{"compound": "spinel CdCr2O4", "space_group": "Fd-3m", "method": "LAK", "ΔEf [eV atom⁻¹]": -2.25}
{"compound": "Dy3Ga5O12", "space_group": "Ia-3d", "method": "DFT-PBE", "ΔEf [eV atom⁻¹]": -2.53}
{"compound": "fluorite calcium fluoride", "method": "BLYP", "ΔEf [eV atom⁻¹]": -4.08, "measured": "formation enthalpy -290.3 kcal/mol"}
{"compound": "KPb2Cl5", "space_group": "P21/c", "method": "PBE0", "remark": "it relaxed far from the starting structure", "ΔEf [eV atom⁻¹]": -1.48}
{"compound": "alpha-molybdenum trioxide", "method": "DFT-r2SCAN", "ΔEf [eV atom⁻¹]": -2.03, "measured": "formation enthalpy -745.2 kJ/mol (molybdite, 298 K)"}
{"compound": "ZrIr", "space_group": "Pm-3m", "method": "PBE+D3", "ΔEf [eV atom⁻¹]": -0.79}
{"compound": "cobalt monophosphide (CoP)", "space_group": "Pnma", "method": "DFT (LDA)", "ΔEf [eV atom⁻¹]": -0.78, "measured": "formation enthalpy -35 kcal/mol (298 K)"}
{"compound": "vacancy-ordered double perovskite cesium tellurium bromide", "method": "LAK", "ΔEf [eV atom⁻¹]": -1.22}
{"compound": "rocksalt thulium arsenide", "method": "HSEsol", "ΔEf [eV atom⁻¹]": -1.76, "measured": "formation enthalpy -72.8 kcal/mol (NaCl structure)"}
{"compound": "Ti2Ag", "space_group": "I4/mmm", "method": "LAK", "ΔEf [eV atom⁻¹]": 0.06, "measured": "formation enthalpy -6.901 kJ/mol (powder, direct synthesis calorimetry)"}
{"compound": "chromium(III) sulfate (Cr2(SO4)3)", "space_group": "R-3", "method": "HSE06+D3", "remark": "D3 may have made this false", "ΔEf [eV atom⁻¹]": -1.72, "measured": "formation enthalpy -2950 kJ/mol, or -1.799 eV/atom (hexagonal, 298 K)"}
{"compound": "SnGeS3", "space_group": "P21/c", "method": "PBE+D3", "ΔEf [eV atom⁻¹]": -0.43}
{"compound": "RbSe2Tb", "space_group": "R-3m", "method": "optB88-vdW", "ΔEf [eV atom⁻¹]": -1.85}
{"compound": "perovskite europium manganite", "method": "rev-vdW-DF2", "ΔEf [eV atom⁻¹]": -2.62}
{"compound": "strontium magnesium fluoride (SrMgF4)", "space_group": "P21", "method": "DFT-r2SCAN", "ΔEf [eV atom⁻¹]": -4.02}
{"compound": "CdCs2Ge3Se8", "space_group": "P212121", "method": "DFT-PBE", "ΔEf [eV atom⁻¹]": -0.65}
{"compound": "monoclinic gallium oxide", "method": "revPBE", "ΔEf [eV atom⁻¹]": -1.67, "measured": "formation enthalpy -1089.1 kJ/mol (β, monoclinic)"}
{"compound": "LaPO4", "space_group": "P21/c", "method": "HSE06+D3", "ΔEf [eV atom⁻¹]": -3.26, "measured": "formation enthalpy -1994 kJ/mol, or -3.445 eV/atom (powder, 298 K, oxide melt solution calorimetry)"}
{"compound": "Ba4O10Ru3", "space_group": "Cmce", "method": "r²SCAN+D3", "ΔEf [eV atom⁻¹]": -2.20}
{"compound": "indium(I) bromide (InBr)", "space_group": "Cmcm", "method": "PET-OMATPES (a learned potential that was trained on r²SCAN), at its own relaxed structure and not DFT's", "ΔEf [eV atom⁻¹]": -0.77, "measured": "formation enthalpy -175.3 kJ/mol (298 K)"}
{"compound": "CdI2-type titanium dichloride", "method": "r²SCAN+rVV10", "ΔEf [eV atom⁻¹]": -1.86, "measured": "formation enthalpy -515 kJ/mol (CdI2 type)"}
{"compound": "half-Heusler TiCoSb", "space_group": "F-43m", "method": "LAK", "ΔEf [eV atom⁻¹]": -0.45}
{"compound": "perovskite lanthanum scandate", "method": "PBE+D3", "ΔEf [eV atom⁻¹]": -3.61}
{"compound": "Cu2La", "space_group": "P6/mmm", "method": "optB88-vdW", "ΔEf [eV atom⁻¹]": -0.28}